{"compound": "BaCoSe2", "space_group": "P4/nmm", "method": "DFT (r2SCAN)", "E_form [eV/atom]": -1.28}
{"compound": "sodium tetrachlorocobaltate (Na2CoCl4)", "space_group": "#62", "method": "r²SCAN+U+rVV10", "remark": "the magnetic order is undecided", "site magnetic moment (max.) [μ_B]": 2.59, "μ_0M [T]": 0.00, "magnetic energy difference ΔE = E_other − E_FM (lowest-energy other order) [meV per magnetic atom]": 0.0}
{"compound": "AlBe4BN2", "space_group": "#166", "method": "DFT (PBE)", "bulk modulus B [GPa]": 178}
{"compound": "Lu2AgNaTe4", "space_group": "#160", "method": "hybrid DFT (HSE06)", "calculated bandgap [eV]": 1.38}
{"compound": "ZnCu2SiTe4", "space_group": "#31", "system": "no spin", "method": "DFT (r2SCAN)", "mean atomic volume [Å^3/atom]": 26.6}
{"compound": "MnCrN2", "space_group": "I-42d", "method": "r²SCAN+rVV10", "mean atomic volume [Å^3/atom]": 10.9}
{"compound": "ReMnSr2O6", "space_group": "#139", "method": "DFT (r2SCAN)", "mass density [g/cm3]": 6.97, "formation energy with respect to competing phases [meV atom⁻¹]": 10, "cohesive energy [eV/atom]": 5.63, "electronic density of states at the Fermi level N(E_F) [per eV per atom]": 0.34}
{"compound": "TiS2", "space_group": "Pnma", "experiment": "TiS2 (C2/m): volume = 39.12 Å³/atom (diffraction)", "method": "DFT (PBE)", "mean atomic volume [Å^3/atom]": 16.0}
{"compound": "MnVTa", "space_group": "#74", "method": "DFT (PBEsol)", "remark": "the magnetic order is undecided", "site magnetic moment (max.) [μ_B]": 0.40, "μ_0M [T]": 0.00, "magnitude of the spin polarization at the Fermi level [%]": 0.0, "magnetic energy difference ΔE = E_other − E_FM (lowest-energy other order) [meV per magnetic atom]": -2}
{"compound": "PbPSe3", "space_group": "#14", "method": "DFT (r2SCAN)", "net spin moment [Bohr magnetons per atom]": 0.00}
{"compound": "KZrSe2", "space_group": "R-3m", "method": "r²SCAN+rVV10", "net spin moment [Bohr magnetons per atom]": 0.00}
{"compound": "Ga4CaBaO8", "space_group": "#44", "method": "derived from the RPA on formation and cohesion (on PBEsol's orbitals)", "RPA formation energy per O atom [eV]": -4.32}
{"compound": "beta-AgI", "space_group": "P63mc", "experiment": "volume = 34.03 Å³/atom (diffraction)", "method": "r²SCAN+D4", "mean atomic volume [Å^3/atom]": 35.0}
{"compound": "Th2LaPS4", "space_group": "#26", "method": "DFT (r2SCAN)", "E_form [eV/atom]": -2.10}
{"compound": "RbBr2", "space_group": "#139", "method": "hybrid DFT (HSE06)", "calculated bandgap [eV]": 2.58}
{"compound": "ZnCuBaAs2", "space_group": "#119", "method": "DFT (r2SCAN)", "mass density [g/cm3]": 6.32, "formation energy with respect to competing phases [meV atom⁻¹]": 43, "cohesive energy [eV/atom]": 3.32, "electronic density of states at the Fermi level N(E_F) [per eV per atom]": 0.40}
{"compound": "Ba4Se3Cl2", "space_group": "#166", "method": "DFT (r2SCAN)", "mean atomic volume [Å^3/atom]": 35.5}
{"compound": "RuFe2Sr3O8", "space_group": "#123", "method": "DFT (r2SCAN)", "mean atomic volume [Å^3/atom]": 12.7}
{"compound": "Rh16Hf6Si7", "space_group": "#225", "method": "DFT (r2SCAN)", "mass density [g/cm3]": 11.42, "formation energy with respect to competing phases [meV atom⁻¹]": 24, "cohesive energy [eV/atom]": 6.44, "electronic density of states at the Fermi level N(E_F) [per eV per atom]": 0.53}
{"compound": "CrNaPO4", "space_group": "#82", "method": "r²SCAN+U+rVV10", "E_form [eV/atom]": -2.27}
{"compound": "Co2SbTe", "space_group": "#187", "method": "DFT (r2SCAN)", "net spin moment [Bohr magnetons per atom]": 0.67}
{"compound": "NiCaSi2O6", "space_group": "#15", "method": "hybrid DFT (HSE06)", "E_g^HSE06 [eV]": 5.98}
{"compound": "beryllium arsenide (Be3As2)", "space_group": "#142", "method": "DFT (r2SCAN)", "calculated minimum vertical gap between the valence and conduction bands [eV]": 1.06}
{"compound": "Co2LuGeSi", "space_group": "#129", "method": "DFT (r2SCAN)", "E_form [eV/atom]": -0.62}